1. SnAu2F8 (space group P-1, no. 2): r²SCAN+D3(BJ) a 5.061 angstrom, length of lattice vector b 5.688 angstrom, c 6.017 angstrom, theoretical density 6.972 g/cm³, mean nearest-neighbour distance 1.950 angstrom
2. MgScPdNi (space group F-43m, no. 216): GGA-PBEsol a 6.292 angstrom, theoretical density 6.250 g/cm³, mean nearest-neighbour distance 2.725 angstrom
3. VPd3 (space group Fmmm), +1% biaxial strain in the (001) plane: GGA-PBEsol a 5.446 angstrom, length of lattice vector b 5.453 angstrom, c 7.628 angstrom, theoretical density 10.86 g/cm³, mean nearest-neighbour distance 2.711 angstrom, minimum first-shell coordination distance d_min of V 2.711 angstrom
4. Ga2CrTeO8 (space group Cmmm, no. 65), -1.2% biaxial strain in the (001) plane: r²SCAN a 6.208 angstrom, length of lattice vector b 6.446 angstrom, c 6.034 angstrom, theoretical density 6.148 g/cm³, mean nearest-neighbour distance 1.900 angstrom, minimum first-shell coordination distance d_min of Ga 1.940 angstrom
5. Hf3Ta2Co2 (space group C2/m, no. 12): r²SCAN a 10.83 angstrom, length of lattice vector b 3.091 angstrom, c 8.016 angstrom, theoretical density 13.87 g/cm³, mean nearest-neighbour distance 2.550 angstrom, β (conventional cell) 115.0 degrees
6. Mo3Pt5 (space group Pmm2, no. 25): r²SCAN a 3.948 angstrom, length of lattice vector b 5.500 angstrom, c 5.643 angstrom, theoretical density 17.12 g/cm³, mean nearest-neighbour distance 2.665 angstrom, minimum first-shell coordination distance d_min of Pt 2.694 angstrom
7. Ta2NbW8 (space group C2/m, no. 12), at 3 GPa: r²SCAN a 16.28 angstrom, length of lattice vector b 3.185 angstrom, c 7.149 angstrom, theoretical density 17.89 g/cm³, mean nearest-neighbour distance 2.747 angstrom, minimum first-shell coordination distance d_min of W 2.741 angstrom
8. CI3F (space group Pnma, no. 62): r²SCAN+D3(BJ) a 8.854 angstrom, length of lattice vector b 10.55 angstrom, c 6.849 angstrom, theoretical density 4.273 g/cm³, mean nearest-neighbour distance 1.843 angstrom, minimum first-shell coordination distance d_min of C 1.348 angstrom
9. C14H16Ag2N6O8 (space group P-1, no. 2): r²SCAN+D3(BJ) (remark: doubtful: two programs disagree under rVV10) a 7.889 angstrom [lab value: a = 8.076, b = 8.084, c = 8.808 Å (153 K, on the paper's own axes)]
10. iron disilicide (space group Fm-3m, no. 225): r²SCAN a 5.344 angstrom, theoretical density 4.874 g/cm³, mean nearest-neighbour distance 2.314 angstrom [lab value: a = 5.43 Å (γ, cubic CaF2 type, metastable phase); FeSi2 (Cmce): density 4.94 g/cm³ (298 K, X-ray density)]
11. Na2AlF6 (space group P-3m1, no. 164), at 15 GPa: GGA-PBEsol a 5.041 angstrom, c 3.795 angstrom, theoretical density 3.717 g/cm³, mean nearest-neighbour distance 1.885 angstrom, mean Na-site bond distance (CN = 12) 2.445 angstrom
12. C5N4 (space group R3c, no. 161): HSE06+D3 a 8.983 angstrom, c 11.58 angstrom, theoretical density 1.429 g/cm³, mean nearest-neighbour distance 1.185 angstrom, minimum first-shell coordination distance d_min of N 1.147 angstrom, distance from N to its farthest first-shell neighbor 1.148 angstrom [lab value: a = 9.062, c = 11.625 Å]
13. Nb3Ru (space group Pm-3n), -0.5% uniaxial strain along [111]: r²SCAN a 5.139 angstrom, theoretical density 9.293 g/cm³, mean nearest-neighbour distance 2.644 angstrom, minimum first-shell coordination distance d_min of Nb 2.570 angstrom, distance from Nb to its farthest first-shell neighbor 3.151 angstrom, mean ε_trans 0.190 %
14. HfSn3O8 (space group Cmmm), -0.75% biaxial strain in the (100) plane: GGA-PBEsol a 6.781 angstrom, length of lattice vector b 6.729 angstrom, c 6.380 angstrom, theoretical density 7.560 g/cm³, mean nearest-neighbour distance 2.060 angstrom, minimum first-shell coordination distance d_min of Hf 2.057 angstrom
15. bismuth trifluoride (space group P6_3/mmc, no. 194), at 2.5 GPa: HSE a 4.059 angstrom, c 7.126 angstrom, theoretical density 8.689 g/cm³, mean nearest-neighbour distance 2.338 angstrom, minimum first-shell coordination distance d_min of Bi 2.336 angstrom, distance from Bi to its farthest first-shell neighbor 2.645 angstrom [lab value: BiF3 (cubic D03 type, Fm-3m) at ambient pressure: density 8.73 g/cm³]
16. Ag2HgSiSeTe3 (space group Cm, no. 8), Cm order with 67% unlike pairs: r²SCAN a 9.020 angstrom, length of lattice vector b 8.759 angstrom, c 7.512 angstrom, theoretical density 6.253 g/cm³, mean nearest-neighbour distance 2.529 angstrom
17. In2Cu3SnSb3 (space group Cm), +3% uniaxial strain along [010]: r²SCAN a 14.51 angstrom, length of lattice vector b 4.612 angstrom, c 6.479 angstrom, theoretical density 7.439 g/cm³, mean nearest-neighbour distance 2.716 angstrom, minimum first-shell coordination distance d_min of Cu 2.688 angstrom
18. Cd4Cu2S5O (space group C2/m, no. 12), at 10 GPa: GGA-PBEsol a 5.341 angstrom, length of lattice vector b 13.67 angstrom, c 5.350 angstrom, theoretical density 6.515 g/cm³, mean nearest-neighbour distance 2.256 angstrom, minimum first-shell coordination distance d_min of S 2.224 angstrom
19. LaNi (space group Cmcm, no. 63), +1% biaxial strain in the (001) plane: r²SCAN a 3.861 angstrom, length of lattice vector b 11.11 angstrom, c 4.267 angstrom, theoretical density 7.168 g/cm³, mean nearest-neighbour distance 2.813 angstrom, minimum first-shell coordination distance d_min of La 2.954 angstrom [lab value: LaNi (Cmcm): a = 3.907, b = 10.81, c = 4.396 Å (on the paper's own axes)]
20. BaAg2SiSe2Te2 (space group Fmm2, no. 42), +3% uniaxial strain along [001]: HSE a 10.09 angstrom, length of lattice vector b 10.60 angstrom, c 8.913 angstrom, theoretical density 5.532 g/cm³, mean nearest-neighbour distance 2.606 angstrom, minimum first-shell coordination distance d_min of Si 2.264 angstrom
21. ordered In0.75Al0.25Sb0.25P0.5As0.25 (space group Ima2, no. 46), -1% biaxial strain in the (001) plane: HSE a 8.382 angstrom, length of lattice vector b 8.431 angstrom, c 12.13 angstrom, theoretical density 4.880 g/cm³, mean nearest-neighbour distance 2.536 angstrom, minimum first-shell coordination distance d_min of Al 2.437 angstrom
22. SbSeBr (space group P3m1): HSE06+D3 a 4.015 angstrom, c 6.512 angstrom, theoretical density 5.126 g/cm³, mean nearest-neighbour distance 2.839 angstrom [lab value: SbSeBr (Pnma): density 5.57 g/cm³ (298 K, X-ray)]
23. Mn2CoInN (space group P4/mmm, no. 123), -1% biaxial strain in the (001) plane: GGA-PBEsol a 3.745 angstrom, c 3.952 angstrom, theoretical density 8.915 g/cm³, mean nearest-neighbour distance 2.049 angstrom, minimum first-shell coordination distance d_min of Mn 1.873 angstrom, distance from Mn to its farthest first-shell neighbor 1.873 angstrom
24. HfTiCu (space group P4/nmm, no. 129), -1.5% biaxial strain in the (110) plane: r²SCAN a 3.067 angstrom, c 10.57 angstrom, theoretical density 9.690 g/cm³, mean nearest-neighbour distance 2.681 angstrom, minimum first-shell coordination distance d_min of Hf 2.816 angstrom, distance from Hf to its farthest first-shell neighbor 3.344 angstrom
25. Tl-2212 (Ba2CaCu2Tl2O8): r²SCAN a 3.845 angstrom, c 30.00 angstrom, theoretical density 7.325 g/cm³, mean nearest-neighbour distance 2.109 angstrom, minimum first-shell coordination distance d_min of Cu 1.923 angstrom, distance from Cu to its farthest first-shell neighbor 1.923 angstrom [lab value: a = 3.85, c = 29.3 Å (2212 layered perovskite, main phase of sample with nominal composition Tl2Ba2Ca2Cu3O10+x, powder X-ray diffraction), density 7.46 g/cm³ (2212, theoretical density of ideal crystal)]
26. NaP3O8 (space group C2/m, no. 12), -3% uniaxial strain along [001]: HSE a 7.577 angstrom, length of lattice vector b 4.846 angstrom, c 7.259 angstrom, theoretical density 3.041 g/cm³, mean nearest-neighbour distance 1.602 angstrom, minimum first-shell coordination distance d_min of P 1.460 angstrom
27. CrRu2Rh6 (space group C2/m, no. 12), +1.2% biaxial strain in the (001) plane: r²SCAN a 14.09 angstrom, length of lattice vector b 2.715 angstrom, c 6.622 angstrom, theoretical density 11.77 g/cm³, mean nearest-neighbour distance 2.605 angstrom, minimum first-shell coordination distance d_min of Rh 2.581 angstrom
28. CsKMgPb (space group Ama2): r²SCAN a 6.790 angstrom, length of lattice vector b 9.053 angstrom, c 11.70 angstrom, theoretical density 3.728 g/cm³, mean nearest-neighbour distance 3.390 angstrom
29. LiLa2RuO6 (space group P2_1/c, no. 14): r²SCAN a 5.546 angstrom, length of lattice vector b 5.646 angstrom, c 9.593 angstrom, theoretical density 6.522 g/cm³, mean nearest-neighbour distance 2.056 angstrom, β (conventional cell) 125.2 degrees [lab value: a = 5.556, b = 5.598 Å (powder, 300 K, neutron diffraction, on the paper's own axes)]
30. Cd2HgSe2Te (space group P3m1, no. 156): r²SCAN a 4.451 angstrom, c 10.88 angstrom, theoretical density 6.327 g/cm³, mean nearest-neighbour distance 2.697 angstrom
31. TaMoN2 (space group P-3m1, no. 164): r²SCAN a 2.886 angstrom, c 17.32 angstrom, theoretical density 12.16 g/cm³, mean nearest-neighbour distance 2.195 angstrom
32. pyrochlore-type indium disilicate, at 15 GPa: HSE a 9.260 angstrom, theoretical density 6.655 g/cm³, mean nearest-neighbour distance 1.831 angstrom, minimum first-shell coordination distance d_min of Si 1.766 angstrom, distance from Si to its farthest first-shell neighbor 1.766 angstrom, ΔV/V0 -4.966 % [lab value: In2Si2O7 (C2/m) at ambient pressure: density 5112 kg/m³; In2Si2O7 (Fd-3m) at ambient pressure: a = 9.413 Å (powder, X-ray diffraction)]